{"formula": "TiWMo2Si8", "sg": "Pmmm", "xc": "HSEsol", "mean atomic volume [Å3/atom]": 13.2}
{"formula": "Rb2MnCl4", "sg": "I4/mmm", "xc": "PBEsol", "mean atomic volume [Å3/atom]": 28.1, "experiment": "volume = 29.40 Å³/atom (diffraction)"}